DFT results

In4AlP4As (R3m, #160), +2% biaxial strain parallel to (11-20) / DFT (r2SCAN) / direction-averaged hole mass m_h (harmonic mean) 0.180 m_0 / E_strained − E_unstrained 8.590 meV per atom / mean in-plane stress (negative in compression) 2.706 GPa
MnFe6Ge6 (P6/mmm, #191), [11-20] axis strained uniaxially by +1% / DFT-PBEsol / magnetic moment per atom 0.93 Bohr magnetons per atom
Sn2TaZrO6 (R3m, #160) / DFT-PBEsol / density of states within about 0.2 eV of the Fermi energy 0.476 states/eV per atom
CrMo2C2 (R-3m, #166), in the unit cell of VMo2C2 / DFT-PBEsol / magnetic moment per atom 0.21 Bohr magnetons per atom
VSi2C3 (Cm) / r2SCAN+rVV10 (remark: doubtful: it includes the strain energy of another functional's geometry) / formation energy -0.08 eV/atom
cubic BaFeO3 (Pm-3m, #221), [001] axis strained uniaxially by +2.4% / DFT (r2SCAN) / magnetic moment per atom 0.80 Bohr magnetons per atom; vs measured: unstrained BaFeO3 (cubic perovskite, Pm-3m): saturation moment per atom = 0.7 μB (powder, in a saturating field, magnetisation)
Mn5Co (P-62m, #189) / DFT-PBEsol / formation energy -0.06 eV/atom
PbCd4S5 (Imm2, #44) / mTASK / direction-averaged hole mass m_h (harmonic mean) 2.058 m_0
MnZnF4 (P-1, #2) / DFT-PBEsol (remark: not the ground state) / bulk modulus 91 GPa
Ag2CdSnSSe3 (Amm2) / DFT (r2SCAN) / density 5.449 g/cm³ / nearest-neighbor distance averaged over all atoms 2.533 Å / lattice parameter a 8.408 Å / length of lattice vector b 8.389 Å / unit-cell edge length c 12.37 Å
SnS (P21/m, #11) / rev-vdW-DF2 / direction-averaged hole mass m_h (harmonic mean) 0.134 m_0; vs measured: SnS (orthorhombic, Pnma): hole mass = 0.95 m_e (density-of-states)
BaMnFeP2O8 (R3) / DFT (r2SCAN) (remark: not the ground state; doubtful: two programs disagree under PBEsol) / density of states within about 0.4 eV of the Fermi energy 0.208 states/eV per atom / degree of spin polarisation around E_F -99.98 % / max. atomic spin moment m_s 4.505 μ_B
Fe2CoPt3Ni2 (R3m, #160) / EAM (force field) / elastic tensor component C44 50.76 GPa / isotropic Poisson ratio (VRH) 0.363 / longitudinal wave velocity of the polycrystalline aggregate 4.124 km s⁻¹ / v_t (polycrystal) 1.911 km s⁻¹ / Θ_D (elastic) 275.7 K
Cs2TaBr4I2 (I4/mmm, #139) / SevenNet-l3i5 (machine-learned potential) / formation energy -1.34 eV/atom
Cr2AlN (P63/mmc) / r2SCAN+rVV10 / density of states within about 0.2 eV of the Fermi energy 0.456 states/eV per atom / degree of spin polarisation around E_F 16.10 % / max. atomic spin moment m_s 2.095 μ_B
ZrRhPdCo (Pmmm, #47) / DFT-PBEsol (remark: without LO-TO splitting) / maximum zone-center phonon frequency (no LO-TO splitting) 231 cm⁻¹
Mg4Sc5Ni (P4/mmm, #123) / MACE-MPA-0 (machine-learned potential) / atomic volume 22.2 Å³ per atom
Ba2RuCdN (P4/mmm, #123) / DFT (r2SCAN) / bulk modulus 58 GPa
wurtzite-stannite Cu2ZnSnS4, under 8 GPa / M08-HX / theoretical lowest direct bandgap 4.510 eV / optical transition energy (median) 9.954 eV
PbHg3SeTe3 (Pmm2, #25) / HLE17 / conduction-band effective mass 0.40 m_0
Mg6Co2Ag (P-3m1) / DFT-PBEsol / atomic volume 16.7 Å³ per atom
Cd2InVAs4 (I-4, #82) / PET-OMat-S (machine-learned potential) / formation energy -0.05 eV/atom
LaScO2Se (Cmcm, #63) / hybrid DFT (HSE06) / formation energy -3.21 eV/atom
wurtzite-derived Mg2PN3, [010] axis strained uniaxially by -2.4% / PET-OMAD-S (machine-learned potential) / E_strained − E_unstrained 3.560 meV per atom / uniaxial tensile stress (negative in compression) -4.471 GPa